Computed values

GeN2OSi in Cm was studied in DFT-PBEsol, where its a-axis lattice constant equals 5.637 Å, its cell length b equals 9.108 Å, its length of lattice vector c equals 4.995 Å, its density ρ equals 3.748 g cm⁻³ and its mean nearest-neighbour distance equals 1.712 Å.
Ba2HfO6Zr in P4/mmm was studied in HSE06@PBE, where its theoretical E_gap equals 5.17 eV.
Within DFT (LDA), zinc-blende GeSn (remark: doubtful: it includes the strain energy of another functional's geometry) is found to have an E_f of 0.04 eV/atom.
CdPbTe2 in R-3m (uniaxial strain ∥ [0001]: +1.2%) was studied in PET-MAD-S 1.6 (machine-learned potential), where its mean atomic volume equals 31.6 Å3/atom.
AsMn2P in Pmn21 was studied in DFT-PBE, where its magnetization M equals 0.74 Bohr magnetons per atom.
Within GW (G0W0@PBE), Ga2AlP3 in P3m1 (-1% uniaxial strain along [0001]) is found to have a theoretical E_gap of 2.14 eV.
Within DFT (r2SCAN), half-Heusler CoNbSb in F-43m (remark: without LO-TO splitting) is found to have a maximum zone-center phonon frequency (no LO-TO splitting) of 226 cm⁻¹.
Nb2TiVSi4 in Pmm2 was studied in DFT-PBEsol, where its maximum distance from V to its first-shell neighbors equals 2.848 Å.
Within DFT-PBE, As2In3P in C2 (C2 configuration, 56% heteroatomic pairs) is found to have an energy relative to the C2 ordering with 50% unlike pairs of 0.877 meV atom⁻¹.
Within HSEsol, Ge3HfO8 in C2/m is found to have a theoretical E_gap of 3.31 eV.
Within PET-OMat-S (machine-learned potential), InNi2Sc in Fm-3m is found to have a Hill-averaged shear modulus GH of 47.94 GPa, an aggregate Young's modulus Y (VRH) of 127.1 GPa, a C11 of 156.8 GPa, a C12 of 103.8 GPa, a C44 of 71.25 GPa and a Poisson's ratio (Hill) of 0.326.
Within PBE+D3(BJ), BaZrTe6 in Amm2 (+3% biaxial strain in the (001) plane) is found to have an a-axis lattice constant of 4.441 Å, a cell length b of 4.455 Å, a length of lattice vector c of 25.66 Å, a density ρ of 6.503 g cm⁻³, a mean nearest-neighbour distance of 3.131 Å and a minimum first-shell distance around Zr of 2.923 Å.
HfRe2Si2Zr in Amm2 (uniaxial strain ∥ [100]: -0.75%) was studied in PET-OMAD-S (machine-learned potential), where its strain energy per atom equals 0.698 meV atom⁻¹ and its uniaxial stress (tension positive) equals -1.891 GPa.
TaNb4 in Fmmm was studied in PET-OMat-S (machine-learned potential) (remark: without LO-TO splitting), where its maximum zone-center phonon frequency (no LO-TO splitting) equals 167 cm⁻¹.
Hg3S4Sn in P4/mmm was studied in PW91, where its density of states N(E) averaged over approximately EF ± 0.2 eV equals 0.258 states/eV per atom.
GeHf2Si3V2 in Pm was studied in DFT-PBEsol, where its E_f equals -0.52 eV/atom.
Fe2S3 in R-3c (+1.6% (0001) biaxial strain) was studied in DFT (LDA) (remark: doubtful), where its density of states N(E) averaged over approximately EF ± 0.2 eV equals 0.382 states/eV per atom.
Ir2Nd2O7 in Fd-3m (+3% (001) biaxial strain) was studied in DFT-PBE, where its magnetization M equals 0.55 Bohr magnetons per atom.
GeSiV in F222 was studied in PET-OMat-S (machine-learned potential), where its E_f equals -0.28 eV/atom.
Au in Fm-3m (-0.8% biaxial strain in the (001) plane) was studied in DFT-PBEsol, where its density of states N(E) averaged over approximately EF ± 0.2 eV equals 0.284 states/eV per atom, its avg. Fermi velocity vF equals 13.37 10⁵ m/s, its strain energy per atom equals 0.523 meV atom⁻¹ and its ⟨σ∥⟩ (tension positive) equals -0.743 GPa.
Within DFT-PBEsol, BrCl3K4 in R-3m (+3% (0001) biaxial strain) is found to have a lowest zone-center optical phonon frequency (negative if imaginary) of 49.85 cm⁻¹ and a mean high-frequency relative permittivity of 2.421.
Within optB86b-vdW, AsGaIn2Sb2 in P3m1 is found to have an E_f of -0.06 eV/atom.
Within PBE+U, Fe3MnNa4O8 in P2/m is found to have a mean atomic volume of 11.0 Å3/atom.
As measured, SnTe (Fm-3m) has a = 6.318 Å and a density of 6.45 g/cm³ (298 K). Within DFT (r2SCAN), rock-salt SnTe is found to have an a-axis lattice constant of 6.376 Å, a density ρ of 6.313 g cm⁻³, a mean nearest-neighbour distance of 3.188 Å, a minimum first-shell distance around Sn of 3.188 Å and a maximum distance from Sn to its first-shell neighbors of 3.188 Å.
O6Sn3Zr in P4/mmm was studied in DFT-PBEsol, where its hole effective mass mh* harmonically averaged over directions equals 0.394 m_e.
B8 BeTe was studied in DFT-PBE, where its density of states N(E) averaged over approximately EF ± 0.2 eV equals 0.161 states/eV per atom, its avg. Fermi velocity vF equals 5.624 10⁵ m/s and its energy difference ΔE with respect to the zincblende phase equals 488.3 meV atom⁻¹.
Within DFT (r2SCAN), VWO5 in I4mm (at 7.5 GPa) is found to have an a-axis lattice constant of 5.069 Å, a length of lattice vector c of 8.564 Å, a density ρ of 4.751 g cm⁻³, a mean nearest-neighbour distance of 1.787 Å, a minimum first-shell distance around W of 1.789 Å and a maximum distance from W to its first-shell neighbors of 1.856 Å.
ZnFe2HfO6 in R3 was studied in PBE0, where its theoretical direct band gap equals 4.407 eV and its highest spin magnetic moment among all atomic sites equals 3.967 Bohr magnetons.
Within DFT-PBEsol, CNNbW in Pmm2 (-3% (010) biaxial strain) is found to have an a-axis lattice constant of 2.754 Å, a cell length b of 2.979 Å, a length of lattice vector c of 4.924 Å, a density ρ of 12.45 g cm⁻³, a mean nearest-neighbour distance of 2.142 Å and a minimum first-shell distance around N of 2.174 Å.
C2HfTa in R-3m was studied in WC, where its density of states N(E) averaged over approximately EF ± 0.2 eV equals 0.285 states/eV per atom and its avg. Fermi velocity vF equals 7.348 10⁵ m/s.
Al2PSb in P4/mmm (at a pressure of 3 GPa) was studied in r²SCAN+D3(BJ), where its mean atomic volume equals 19.0 Å3/atom.
Within DFT-PBE, B2 MnPd in Pm-3m (remark: not the ground state; without LO-TO splitting) is found to have a maximum zone-center phonon frequency (no LO-TO splitting) of 196 cm⁻¹.